{"formula": "NaLiH2Se2", "sg": "#34", "xc": "GGA-PBEsol", "average volume per atom [Å³/atom]": 21.6}
{"formula": "AgCd2GaTe4", "sg": "#6", "xc": "vdW-DF2", "average volume per atom [Å³/atom]": 37.7}
{"formula": "Ti2TaNbRu2Al10", "sg": "#139", "xc": "GGA-PBEsol", "average volume per atom [Å³/atom]": 15.1}
{"formula": "TiSbSe4", "sg": "#12", "xc": "rVV10", "average volume per atom [Å³/atom]": 25.2}
{"formula": "Pd2AgAuSb8", "sg": "I4/mmm", "xc": "SevenNet-l3i5 (machine-learned potential)", "average volume per atom [Å³/atom]": 25.5}
{"formula": "AlB2-type ZrB2", "sg": "P6/mmm", "lab value": "volume = 10.18 Å³/atom (diffraction)", "xc": "GGA-PBEsol", "average volume per atom [Å³/atom]": 10.1}
{"formula": "Bi3Sb3S2Te7", "sg": "#1", "xc": "HSE06+D3", "average volume per atom [Å³/atom]": 32.4}
{"formula": "scandium sesquisulfide", "sg": "#70", "xc": "PET-MAD-S 1.6 (machine-learned potential)", "average volume per atom [Å³/atom]": 21.4}
{"formula": "Ca2V2O7", "sg": "C2/m", "xc": "LDA", "average volume per atom [Å³/atom]": 14.1}
{"formula": "MgYAu4Zn2", "sg": "R-3m", "xc": "r²SCAN", "average volume per atom [Å³/atom]": 18.3}
{"formula": "Be2Hg8Se6TeS3", "sg": "#5", "xc": "r²SCAN", "average volume per atom [Å³/atom]": 26.3}
{"formula": "Ta2RuCo3Ni2", "sg": "#65", "xc": "GGA-PBEsol", "average volume per atom [Å³/atom]": 12.2}
{"formula": "HfAl2Ga", "sg": "#22", "xc": "LDA", "average volume per atom [Å³/atom]": 16.3}
{"formula": "NbSnPb", "sg": "#9", "xc": "SG4", "average volume per atom [Å³/atom]": 22.7}
{"formula": "Co2PtNi2", "sg": "#12", "xc": "EAM (force field)", "average volume per atom [Å³/atom]": 11.5}
{"formula": "ScAgGa", "sg": "#71", "xc": "r²SCAN", "average volume per atom [Å³/atom]": 18.4}
{"formula": "CoNiB2", "sg": "#6", "xc": "SevenNet-l3i5 (machine-learned potential)", "average volume per atom [Å³/atom]": 7.9}
{"formula": "Ta4Co3IrGe4", "sg": "#6", "xc": "r²SCAN", "average volume per atom [Å³/atom]": 14.2}
{"formula": "ScInZnN", "sg": "#63", "xc": "PET-MAD-S 1.6 (machine-learned potential)", "average volume per atom [Å³/atom]": 16.8}
{"formula": "Ti7Ni6", "sg": "R-3m", "xc": "r²SCAN", "average volume per atom [Å³/atom]": 13.5}
{"formula": "ZnHg3S2Se2", "sg": "#5", "xc": "MACE-MPA-0 (machine-learned potential)", "average volume per atom [Å³/atom]": 27.0}
{"formula": "Ba3SrPt4In8", "sg": "#8", "xc": "GGA-PBEsol", "average volume per atom [Å³/atom]": 25.3}
{"formula": "Ba2Cu3O5", "sg": "Cmmm", "xc": "r²SCAN", "average volume per atom [Å³/atom]": 14.9}
{"formula": "Rb2NaMnH6", "sg": "#164", "xc": "GGA-PBEsol", "average volume per atom [Å³/atom]": 17.2}
{"formula": "HfRhZn2", "sg": "#35", "xc": "r2SCAN+SOC", "average volume per atom [Å³/atom]": 15.7}
{"formula": "W4ReMo3Sn4", "sg": "#38", "xc": "GGA-PBEsol", "average volume per atom [Å³/atom]": 18.3}
{"formula": "CdHgSiSe4", "sg": "#82", "xc": "WC", "average volume per atom [Å³/atom]": 24.8}
{"formula": "LaZnAsN", "sg": "#186", "xc": "PET-OMAD-S (machine-learned potential)", "average volume per atom [Å³/atom]": 20.3}
{"formula": "K2Na3LiNi2O4", "sg": "#21", "xc": "r²SCAN", "average volume per atom [Å³/atom]": 15.2}
{"formula": "Sc2Ti2Cu8InGa3", "sg": "I4/mmm", "xc": "PET-OMat-S (machine-learned potential)", "average volume per atom [Å³/atom]": 15.3}
{"formula": "Al5As3PSb", "sg": "Cm", "xc": "MACE-MPA-0 (machine-learned potential)", "average volume per atom [Å³/atom]": 23.8}
{"formula": "YLuTa2O8", "sg": "#82", "xc": "GGA-PBEsol", "average volume per atom [Å³/atom]": 11.9}